| Formula | Symmetry | Case | Method | Remark | Result | expt. |
|---|---|---|---|---|---|---|
| AlInGa₂O₆ | R3 | - | PBEsol | - | atomic volume 10.2 Å3/atom | - |
| In4HfGeSi2O14 | Cm | - | r2SCAN | - | calculated E_g (direct) 3.153 eV | - |
| CrNb₂CN₂ | Immm | +1.2% isotropic strain within the (001) plane | PBEsol | - | net spin moment 0.33 Bohr magnetons per atom | - |
| Na2Sb2TeSe3 | Pm | -2% biaxial strain in the (001) plane | HSE06@PBE | - | calculated electronic band gap 1.27 eV | - |
| AuBi | P4/nmm | at the lattice parameters of InBi | PBE+D3(BJ) | - | mean nearest-neighbour distance 2.924 Å; average distance from the Au site to its 8 nearest neighbors 3.198 Å | - |
| L10 FePt | P4/mmm | +0.8% biaxial strain in the (001) plane | MEAM (force field) | - | energy relative to the unstrained structure 1.018 meV atom⁻¹; average of the two in-plane principal stresses (tension taken as positive) 1.481 GPa | - |
| TaVMo | P3m1 | - | MACE-MPA-0 (machine-learned potential) | without LO-TO splitting | maximum zone-center phonon frequency (no LO-TO splitting) 229 cm⁻¹ | - |
| NiAl5 | C2/m | +3% biaxial strain in the (001) plane | PBEsol | - | atomic volume 15.1 Å3/atom | - |
| half-Heusler TiNiSn | F-43m | +2.25% biaxial strain in the (001) plane | rev-vdW-DF2 | without LO-TO splitting | maximum zone-center phonon frequency (no LO-TO splitting) 240 cm⁻¹ | unstrained TiNiSn (F-43m): highest zone-centre phonon 255 cm⁻¹ (Raman spectroscopy) |
| ScYGa₂N₄ | R3m | - | MACE-MPA-0 (machine-learned potential) | without LO-TO splitting | maximum zone-center phonon frequency (no LO-TO splitting) 583 cm⁻¹ | - |
| RuNiGe₂ | P2₁/m | +2.4% (001) biaxial strain, out-of-plane dimension fixed | rSCAN | - | electronic DOS in a window of about ±0.2 eV centered on the Fermi energy 0.362 states/eV per atom; energy relative to the unstrained structure 18.75 meV atom⁻¹; average of the two in-plane principal stresses (tension taken as positive) 8.358 GPa | - |
| L12 HfIr₃ | - | - | PBE | - | electronic DOS in a window of about ±0.2 eV centered on the Fermi energy 0.723 states/eV per atom; ⟨v_F⟩ 4.797 10⁵ m/s | - |
| K2MgPbO4 | F-43m | - | PBE | - | E_form -1.32 eV atom⁻¹ | - |
| ZrTiO₄ | Cmmm | applied [100]–[010] shear of +4.5% | PBE | - | energy relative to the unstrained structure 2.988 meV atom⁻¹; shear stress 1.797 GPa | - |
| CdI2-type MgI2 | P-3m1 | - | PBE+D3(BJ) | - | static dielectric constant 7.5 | - |
| In₂AlGaP₃As | Pmm2 | - | HSE06@PBE | - | calculated electronic band gap 1.54 eV | - |